Calculated properties

Formula  Space group  Case  Method  Remark  Result  measured
(112̄0) ZnAlAsSe surface  No. 160  thickness t = 8.0 Å  HSE12s  -  calculated E_g^dir 2.900 eV  -
PtSe4  P21/c  sheet, 2 layers  HSE06+D3(BJ)  doubtful  calculated E_g^dir 0.733 eV  -
GeP  No. 166  free-standing 2D crystal, 3 monolayers  HISS  -  calculated E_g^dir 2.434 eV  bulk GeP (C2/m): band gap = 0.9 eV
(112̄0) MgPb₃SnS₅ surface  No. 160  thickness t = 8.1 Å  PBEsol  doubtful: the cells may differ in a second way, such as a distortion that only some of them made, so their differences needn't come from the stated change  calculated E_g^dir 1.394 eV  -
(112̄0) CaPdSeO₆ surface  No. 149  thickness t = 10.0 Å  HSE06  -  calculated E_g^dir 2.020 eV  -
RbCa₂Cl₅  No. 71  -  HSE12  -  calculated E_g^dir 6.562 eV  -
(010) K₂SrCd₂O₄ surface  No. 12  thickness t = 7.4 Å  HSE06  -  calculated E_g^dir 2.821 eV  -
(110) Cs₃Au₂Br surface  No. 123  thickness t = 11.9 Å  r2SCAN  -  calculated E_g^dir 2.405 eV  -
(001) ScAgSe₂ surface  No. 19  thickness t = 13.1 Å  HSE12s  -  calculated E_g^dir 1.958 eV  -
Pb₄CdS₅  No. 79  -  HISS  -  calculated E_g^dir 1.742 eV  -
InSbSTe₂  No. 6  free-standing 2D crystal, layer number N = 1  HSEsol  -  calculated E_g^dir 1.306 eV  -
NaIBr2  P63/mmc  (11-20) surface, 6.9 Å film  HSE06  -  calculated E_g^dir 2.660 eV  -
(010) LaCoN₃ surface  No. 12  thickness t = 4.0 Å  HSE06  -  calculated E_g^dir 1.614 eV  -
ZrSnS4  P21/m  sheet, 1 layer  HSE06+D3  -  calculated E_g^dir 2.357 eV  -
SnZnSSe  No. 160  -  HSE06@PBE  -  calculated E_g^dir 1.492 eV  -
(111) Rb₂PdI₆ surface  No. 225  thickness t = 6.4 Å  SCAN+rVV10  -  calculated E_g^dir 0.714 eV  -
Mo5S6Se4  Cm  -  HSE06+D3(BJ)  -  calculated E_g^dir 2.025 eV; hole effective mass (harmonic mean over directions) 0.747 mₑ  -
Ag₂HgBr₄  No. 121  -  HISS  -  calculated E_g^dir 2.811 eV  -
ZnPSeS₂  No. 12  free-standing 2D crystal, 2 monolayers  GW (G0W0@r2SCAN)  -  calculated E_g^dir 3.858 eV  -
BaLaCuS3  P21/m  (010) surface, 8.1 Å film  HSE12s  -  calculated E_g^dir 2.583 eV  -
(100) Ga₆PAs₅ surface  No. 5  thickness t = 11.9 Å  PBEsol  -  calculated E_g^dir 0.886 eV  -
B2 CsH  -  -  WC  -  calculated E_g^dir 2.606 eV  CsH (Fm-3m): band gap = 4.4 eV (at zero pressure)
(100) PbBiO₂F surface  No. 11  thickness t = 12.3 Å  PBEsol  -  calculated E_g^dir 2.672 eV  -
SbSe₂  No. 12  free-standing 2D crystal, 2 monolayers  HSE06+D3  -  calculated E_g^dir 1.903 eV; hole effective mass (harmonic mean over directions) 0.322 mₑ  -